r2SCAN+rVV10 gives Y6BiS4 (space group Cmcm) a cell volume per atom of 23.4 Å3/atom.
r2SCAN gives Rh2O3(II)-type Ga$_2$O$_3$ a cell volume per atom of 9.4 Å3/atom. Experiment gives Ga2O3 (C2/m) a volume of 10.44 Å³/atom (273 K, diffraction).